Within HSE06, ZnCaSrAs2 (space group Cmc21) (under biaxial strain of -0.8% in the (100) plane) is found to have a computed energy gap of 1.30 eV.
FeCuS2 (space group C2) was studied in mBEEF, where its computed energy gap equals 0.00 eV. Measurements on FeCuS2 (I-42d) find a band gap of 0.53 eV.